Calculated properties

Compound & Space group & System & Theory & Result & expt. \\
\hline
sodium thioantimonite (Na3SbS3) & R3c & under 4 GPa & DFT-PBEsol & volume 19.9 Å³/atom & - \\
TiTaSi4 & F222 & +1.5% uniaxial strain along [100] & DFT-r2SCAN & longest distance from Ta to its first shell of neighbours 2.817 Å; mean transverse strain -0.204 % & - \\
zinc-blende aluminum phosphide & - & +1.6% equibiaxial strain in (110) & DFT-PBE & lowest optical phonon at the zone centre (negative if imaginary) 409.6 cm⁻¹; mean electronic relative permittivity 8.209; long-wavelength refractive index (mean over directions) 2.865 & unstrained AlP (F-43m): electronic permittivity = 7.54; unstrained AlP (zincblende, F-43m): refractive index = 3 (300 K) \\
MgZn4CdO6 & C2 & - & MACE-MPA-0 (machine-learned potential) & volume 13.0 Å³/atom & - \\
titanium monosilicide (TiSi) & Cmmm & +1.5% equibiaxial strain in (001) & DFT-PBE & density of states within about 0.2 eV of the Fermi level 0.621 states/eV per atom; mean in-plane stress, positive in tension 2.706 GPa & - \\
ilmenite-type MnNiO3 & - & - & r2SCAN+rVV10 & shear modulus (Hill average) 114.3 GPa; Young's modulus (Hill average) 292.6 GPa; elastic constant C11 393.9 GPa; elastic constant C12 151.0 GPa; elastic constant C13 146.0 GPa; elastic constant C33 324.7 GPa & - \\
bcc tantalum & - & under 20 GPa & DFT-PBEsol & density of states within about 0.2 eV of the Fermi level 1.234 states/eV per atom; mean Fermi velocity 6.552 10⁵ m/s; Drude plasma energy (mean over directions) 9.664 eV; resistivity times mean free path, ρλ (mean over directions) 3.917 10⁻¹⁶ Ω m² & Ta (Im-3m) at ambient pressure: plasma energy = 6.2 eV \\
Co3NiSi8 & C2/m & +2% uniaxial strain along [100] & PET-OMat-S (machine-learned potential) & volume 12.9 Å³/atom & - \\
Ge2SSe & - & isolated sheet & DFT (LDA) & theoretical smallest direct gap 1.023 eV & - \\
Co4SiGe3 & R3 & +2% biaxial strain parallel to (0001), zero out-of-plane strain & DFT-PBEsol & mean distance to the nearest neighbour 2.340 Å; shortest distance from Co to its first shell of neighbours 2.291 Å; longest distance from Co to its first shell of neighbours 2.866 Å & - \\
rock-salt indium nitride & - & in the unit cell of ScN & PET-MAD-S 1.6 (machine-learned potential) & bulk modulus 326 GPa & unstrained InN (Fm-3m): bulk modulus = 170 GPa \\
Hf2V & P-3m1 & - & PET-OMat-S (machine-learned potential) & lowest optical phonon at the zone centre (negative if imaginary) 38.87 cm⁻¹ & - \\